Calculated properties

Task: estimate the r²SCAN+rVV10 result for CsAuC$_8$ (Pmmm, #47).
Answer: volume 14.4 Å³/atom

Task: estimate the BEEF-vdW result for Mg$_3$Sn$_5$O$_{13}$ (P-1, #2).
Answer: total magnetic moment per atom 0.00 Bohr magnetons per atom

Q: What does DFT-HSE06 give for NaCuHfSe$_3$ (Pnma, #62)?
A: The theoretical band-gap energy is 1.13 eV.
Experimentally, NaCuHfSe3 (P21/m) has a band gap of 1.3 eV (powder, diffuse reflectance).

Q: What does DFT-r2SCAN give for Ba$_7$LaCo$_3$FeMo$_4$O$_{24}$ (R3m, #160)?
A: The bulk modulus B is 148 GPa.

Q: What does DFT-r2SCAN give for Na4NiGe4O6 (F-43m)?
A: The total magnetic moment per atom is 0.00 Bohr magnetons per atom.

Task: estimate the DFT-HSE06 result for Na$_3$GaSiO$_5$ (Pna2$_1$, #33).
Answer: theoretical E$_g$^dir 4.80 eV and theoretical band gap including spin-orbit coupling 4.70 eV

Q: What does GW (G0W0@r²SCAN) give for Be$_4$TeSe$_3$ (Pmn2$_1$, #31) (start: r²SCAN)?
A: The theoretical band-gap energy is 4.38 eV.

Q: What does r²SCAN+rVV10 give for the (01-13) surface of Mg8Bi7 (P-3m1)?
A: The work function Φ is 3.58 eV.

Task: estimate the DFT-r2SCAN result for a (11-23) slab of PdGa$_5$Al$_3$O$_{14}$ (R3, #146).
Answer: surface energy σ 1.34 J/m2

Q: What does DFT-r2SCAN give for Co$_2$Sc$_2$O$_7$ (Fd-3m, #227)?
A: The enthalpy of formation is -2.34 eV atom⁻¹.

Q: What does DFT-r2SCAN give for ScNi (Pnma, #62)?
A: The volumetric mass density is 5.28 g/cm3, the energy relative to the most stable decomposition products is 20 meV per atom, the cohesive energy is 4.79 eV atom⁻¹ and the N(E$_F$) is 0.70 per eV per atom.

Q: What does r²SCAN+rVV10 give for a (100) slab of NbVO$_5$ (P2$_1$/m, #11)?
A: The semilocal ionization energy is 9.51 eV and the E$_{vac}$ − E$_{CBM}$ (semilocal DFT) is 7.31 eV.

Q: What does r²SCAN+rVV10 give for CsHg$_2$AuSi$_2$Te$_6$ (P-1, #2)?
A: The enthalpy of formation is -0.24 eV atom⁻¹.

Task: estimate the the study of doping limits (r²SCAN, against HSE06's band edges) result for AgZn$_2$InS$_4$ (I-4, #82).
Answer: p-type pinning level E$_{pin}$ − E$_{VBM}$ 0.64 eV, n-type Fermi-level pinning position below the conduction band edge 0.21 eV and lower of the two doping limits, each measured into the gap from its band edge 0.21 eV

Task: estimate the DFT-r2SCAN result for Lu$_5$Pd$_2$Cu (I4/mcm, #140).
Answer: volume 22.9 Å³/atom

Q: What does DFT-r2SCAN give for a neutral O monovacancy in 4H-BaRuO$_3$ (P6$_3$/mmc, #194)?
A: The total magnetic moment difference (cell with one vacancy minus perfect cell) is 0.00 Bohr magnetons.

Task: estimate the r²SCAN+rVV10 result for K$_3$CaY$_3$Sc$_6$Ni$_6$Bi$_8$Se$_3$ (P3m1, #156).
Answer: ⟨γ⟩_Wulff 0.47 J/m2, largest {hkl} Wulff area fraction 70 %, equilibrium morphology flatness 4.2, crystal elongation from the Wulff construction 1, sphericity of the Wulff shape 0.65 and formation energy ΔE$_f$ for a 5 nm crystallite -0.832 eV atom⁻¹

Q: What does DFT-r2SCAN give for Sc$_5$Pt$_3$ (P6$_3$/mcm, #193)?
A: The volume is 19.4 Å³/atom.

Task: estimate the DFT-r2SCAN result for NaCa$_{15}$Y$_{31}$GeO$_{64}$ (R3m, #160).
Answer: total magnetic moment per atom 0.00 Bohr magnetons per atom

Task: estimate the DFT-HSE06 result for MnAl$_{35}$ON$_{35}$ (P3m1, #156).
Answer: theoretical band-gap energy 3.91 eV

Task: estimate the DFT-r2SCAN result for Cu$_2$Au$_{13}$ (P-1, #2).
Answer: bulk modulus B 154 GPa

Task: estimate the DFT-r2SCAN result for Th$_3$Mn (Cmcm, #63).
Answer: crystal elongation from the Wulff construction 1.05, equilibrium morphology flatness 1.12, ⟨γ⟩_Wulff 1.12 J/m2, formation energy ΔE$_f$ for a 5 nm crystallite 0.347 eV atom⁻¹ and sphericity of the Wulff shape 0.94

Q: What does DFT-r2SCAN give for a (0001) slab of Pd$_2$Te$_3$Se (P6$_3$mc, #186)?
A: The surface energy σ is 0.14 J/m2.

Q: What does DFT-HSE06 give for weberite-type Gd$_3$NbO$_7$ (Cmcm, #63)?
A: The theoretical E$_g$^dir is 4.54 eV.